Simulation summary

## half-Heusler TaIrSn
HSE results
calculated direct gap E$_{g}$^dir: 2.34 eV
measured: smallest direct gap = 2.4 eV (powder, diffuse reflectance)

## CaAg2CdCl6 [R-3]
HSE results
calculated direct gap E$_{g}$^dir: 4.14 eV

## rhombohedral Zn4KP3 [R-3m, No. 166]
HSE results
calculated direct gap E$_{g}$^dir: 1.41 eV

## PbBi2Se4 [Pnma]
r2SCAN+rVV10 results
calculated direct gap E$_{g}$^dir: 1.06 eV
measured: PbBi2Se4 (R-3m): band gap = 0.32 eV

## CsMgSb [P-6m2]
HSE results
calculated direct gap E$_{g}$^dir: 1.47 eV
calculated SOC-corrected band gap: 1.21 eV

## KMnAs [P4/nmm]
HSE results
calculated direct gap E$_{g}$^dir: 1.87 eV

## Mg$_{3}$P$_{2}$ [R-3c]
r2SCAN+rVV10 results
calculated direct gap E$_{g}$^dir: 1.61 eV
measured: Mg3P2 (Ia-3): band gap = 1.6 eV (approximate value)

## SrTiN2 [P4/nmm]
r²SCAN results
calculated direct gap E$_{g}$^dir: 1.18 eV
measured: band gap = 1.63 eV (polycrystal, optical absorption edge)

## CaThV2O8 [I-4m2]
HSE results
calculated direct gap E$_{g}$^dir: 4.56 eV

## In$_{2}$ZrBr$_{6}$ [Fm-3m]
HSE results
calculated direct gap E$_{g}$^dir: 3.63 eV

## Tl$_{2}$BeSiTe$_{4}$ [I-42m]
HSE results
calculated direct gap E$_{g}$^dir: 0.81 eV

## BaP$_{2}$TeO$_{8}$ [C2/m]
HSE results
calculated direct gap E$_{g}$^dir: 4.28 eV

## TlAgSb$_{2}$Te$_{4}$ [R-3m]
HSE results
calculated direct gap E$_{g}$^dir: 0.60 eV

## Li$_{3}$VS$_{4}$ [P-43m]
HSE results
calculated direct gap E$_{g}$^dir: 3.27 eV

## AlN [F-43m]
HSE results
calculated direct gap E$_{g}$^dir: 5.57 eV
density ρ: 3.27 g/cm³
E$_{hull}$ (compound itself excluded from the hull): 26 meV per atom
measured: AlN (2H, P63mc): density = 3.26 g/cm³; AlN (F-43m): smallest direct gap = 5.93 eV (film, spectroscopic ellipsometry)

## AlS [P-3m1]
HSE results
calculated direct gap E$_{g}$^dir: 3.09 eV

## antifluorite Li$_{2}$Te [Fm-3m]
HSE results
calculated direct gap E$_{g}$^dir: 4.04 eV
density ρ: 3.45 g/cm³
E$_{hull}$ (compound itself excluded from the hull): -241 meV per atom
measured: density = 3.39 g/cm³ (fluorite, X-ray)

## delafossite AgScO$_{2}$
HSE results
calculated direct gap E$_{g}$^dir: 4.16 eV

## tetragonal SnHgNa2Te4 [I-42m, No. 121]
HSE results
calculated direct gap E$_{g}$^dir: 0.86 eV

## Cs2HfSe3 [Cmcm]
r2SCAN+rVV10 results
calculated direct gap E$_{g}$^dir: 1.89 eV

## NiCoF6 [R-3]
r2SCAN+U results
calculated direct gap E$_{g}$^dir: 1.81 eV

## Bi$_{2}$HfWO$_{8}$ [C2]
HSE results
calculated direct gap E$_{g}$^dir: 4.29 eV

## CsHg$_{2}$F$_{3}$ [P-6m2]
HSE results
calculated direct gap E$_{g}$^dir: 2.55 eV

## Hg2SnCl6 [C2/m]
HSE results
calculated direct gap E$_{g}$^dir: 2.80 eV

## La$_{2}$Te$_{2}$S [Cmc2$_{1}$]
r2SCAN+rVV10 results
calculated direct gap E$_{g}$^dir: 1.52 eV

## Tl$_{2}$HgBr$_{4}$ [P4/mmm]
HSE results
calculated direct gap E$_{g}$^dir: 3.07 eV

## Sr2LaP2H [P-3m1]
HSE results
calculated direct gap E$_{g}$^dir: 1.53 eV
density ρ: 3.88 g/cm³
E$_{hull}$ (compound itself excluded from the hull): 73 meV per atom

## K$_{3}$Sc$_{2}$V$_{3}$O$_{12}$ [P2$_{1}$3]
HSE results
calculated direct gap E$_{g}$^dir: 4.96 eV

## NbOCl$_{3}$ [P-42$_{1}$m]
HSE results
calculated direct gap E$_{g}$^dir: 4.19 eV

## K$_{3}$Al$_{2}$V$_{3}$O$_{12}$ [Ia-3d]
HSE results
calculated direct gap E$_{g}$^dir: 4.87 eV

## orthorhombic As$_{2}$O$_{5}$
HSE results
calculated direct gap E$_{g}$^dir: 3.94 eV

## SrSbS$_{2}$I [P2$_{1}$2$_{1}$2$_{1}$]
r2SCAN+rVV10 results
calculated direct gap E$_{g}$^dir: 2.44 eV